Calculated properties

According to r2SCAN, W_Nb (site 1 of 2) in tetragonal Nb4TiN5 (space group I4/mmm, No. 139) (1 in 20) has an average DOS within approximately ±0.4 eV of the Fermi level of 0.414 states/eV per atom.
At the r2SCAN level, the (11-20) surface of HfZrCN (space group R3m) (6.5 Å film) (remark: doubtful: it includes the strain energy of another functional's geometry) shows a surface energy σ of 3.32 J/m2.
At the PBE+D3(BJ) level, a neutral F interstitial in WMo3Se8 (space group P-6m2) (36-atom cell) (remark: doubtful: the moment doesn't fit the electron count, so bands are partly filled on this k-mesh) shows a net spin magnetic moment per cell of 0.758 Bohr magnetons and a largest atomic spin magnetic moment of 0.220 Bohr magnetons.
At the r2SCAN level, tetragonal Y2PtZn(110) (space group P4/mmm, No. 123) (12.6 Å film) shows a surface energy σ of 1.15 J/m2.
According to LDA, monoclinic Cu3In2AlO6(100) (space group C2/m, No. 12) (14.3 Å film) has an IP of 5.95 eV.
At the PBE level, monoclinic Cd6SSe2Te3 (space group Cm, No. 8) shows an E_f of -0.52 eV per atom.
At the PBEsol level, cubic NiTi2 (space group Fm-3m, No. 225) shows a unit-cell edge length a of 5.772 angstrom.
According to r2SCAN, thortveitite-type scandium disilicate has a theoretical largest spacing between adjacent energy levels near the Fermi level of 5.040 eV and a theoretical ε(lowest unoccupied) − ε(highest occupied) of 5.040 eV.
At the PBE+D3(BJ) level, orthorhombic MgZnO2(100) (space group Pmn2_1, No. 31) (9.9 Å film) (remark: doubtful: it includes the strain energy of another functional's geometry) shows a surface energy σ of 1.56 J/m2.
According to PET-OMat-S (machine-learned potential), orthorhombic ScVSi2(010) (space group Pmc2_1, No. 26) (5.0 Å film) has a surface energy σ of 1.59 J/m2.
According to PET-MAD-S 1.6 (machine-learned potential), monoclinic Mg6Al3BS12 (space group Pm, No. 6) has an E_f of -1.41 eV per atom.
At the r2SCAN level, tetragonal AgBiCrMoO8 (space group I-4, No. 82) (remark: doubtful: it includes the strain energy of another functional's geometry) shows an enthalpy of mixing ΔH_mix from the I-4 end members AgBiCr2O8 and AgBiMo2O8 of -3.282 meV/atom.
Experimentally, the (110) surface of GaP (F-43m) has an ionisation energy of 5.95 eV ((110) face). At the HSE06@PBE level, the (110) facet of GaP (gallium(III) phosphide) (7.7 Å film) shows an IP of 5.80 eV.
At the vdW-DF-C09 level, Nb2CN (space group P3m1) (remark: doubtful) shows an average Fermi velocity of 3.253 10⁵ m/s.
According to MEAM (force field), orthorhombic CoPd (space group Pmmn, No. 59) (remark: doubtful: it relaxed to a cell whose proportions differ from the given one's by over 8%) has a volume of 13.0 Å³/atom.
According to rVV10, a neutral S vacancy (site 3 of 4) in 6R-TaS2 (space group R3m) (24-atom cell, S-rich) has a defect formation energy of 3.27 eV.
At the HSE06@PBE level, orthorhombic BaSrF2Cl2(110) (space group Imma, No. 74) (8.6 Å film) shows a theoretical E_gap of 6.39 eV.
At the revPBE level, BaSrTi2O6 (space group P4/mmm) (remark: doubtful: it includes the strain energy of another functional's geometry) shows an E_f of -3.17 eV per atom.
According to PBEsol, the (110) surface of TiTaSi4 (space group F222) (6.2 Å film) has a surface energy σ of 2.75 J/m2.
According to HSE06@PBE, rhombohedral Ge3Si3N8 (space group R-3m, No. 166) has a theoretical largest spacing between adjacent energy levels near the Fermi level of 3.756 eV and a theoretical ε(lowest unoccupied) − ε(highest occupied) of 3.756 eV.
According to PBE, orthorhombic YSc4N5(010) (space group Immm, No. 71) (4.6 Å film) has a mean nearest-neighbour (NN) spacing of 2.155 angstrom, a z_max − z_min of the slab's atomic positions of 2.741 angstrom and a closest atom–atom distance of 2.115 angstrom.
According to PBE, RbLuOS (space group R3m) has a lowest zone-center optical phonon frequency (negative if imaginary) of 64.69 cm-1.
In the lab, SnO (P4/nmm) shows an electron affinity of 3.8 eV (printed film about 4 nm thick, UPS). According to LDA, a sheet of SnO (space group Pmn21) (1 layer) has a CBM depth below vacuum of 3.15 eV.
According to r2SCAN, monoclinic MgPt2Al(001) (space group P2_1, No. 4) (14.9 Å film) has a work function φ of 4.07 eV.
At the PBEsol level, antifluorite Li2S (space group Fm-3m) shows a theoretical E_gap of 3.22 eV.
According to r2SCAN, monoclinic RuIr(100) (space group C2/m, No. 12) (8.8 Å film) has an average DOS within approximately ±0.2 eV of the Fermi level of 1.146 states/eV per atom.
According to r2SCAN, Hf2Nb4B3C2 (space group C2) has a theoretical E_gap of 0.00 eV.
According to PET-MAD-S 1.6 (machine-learned potential), the (010) surface of TiGeSi (space group P21/c) (7.3 Å film) has a surface energy σ of 1.80 J/m2.
According to PBE, Se_P (site 1 of 2) in trigonal Ga3PSb2 (space group P3m1, No. 156) (1 in 6) has an energy of substitution of -0.16 eV.
When Al2O3 (C2/m) is measured, the band gap is 7.4 eV (θ). According to r2SCAN, θ-aluminium oxide has a theoretical largest spacing between adjacent energy levels near the Fermi level of 5.263 eV and a theoretical ε(lowest unoccupied) − ε(highest occupied) of 5.263 eV.
At the r2SCAN+rVV10 level, a nanosheet of monoclinic CuCrBr4 (space group P2/m, No. 10) (1 layer) shows an average DOS within approximately ±0.2 eV of the Fermi level of 0.626 states/eV per atom, an electron spin polarization in an energy window around EF of -1.92 % and a largest atomic spin magnetic moment of 2.986 Bohr magnetons.
At the SevenNet-l3i5 (machine-learned potential) level, orthorhombic Hf2ZrTi2N5 (space group Imm2, No. 44) shows a polycrystalline shear modulus in the Voigt-Reuss-Hill approximation of 126.7 GPa, a VRH-averaged elastic modulus E of 326.8 GPa and a νH of 0.290.